First-principles data

Within DFT (PBEsol), HfZrCu<sub>2</sub>Ga<sub>2</sub> (space group P-6m2) is found to have a cell volume per atom of 15.9 Å3/atom.
Within HSE06+D3, As<sub>2</sub>Se<sub>3</sub> (space group C2/m) (at 3 GPa) is found to have a cell volume per atom of 21.8 Å3/atom. When As2Se3 (C2/m) at ambient pressure is measured, the volume is 23.13 Å³/atom (diffraction).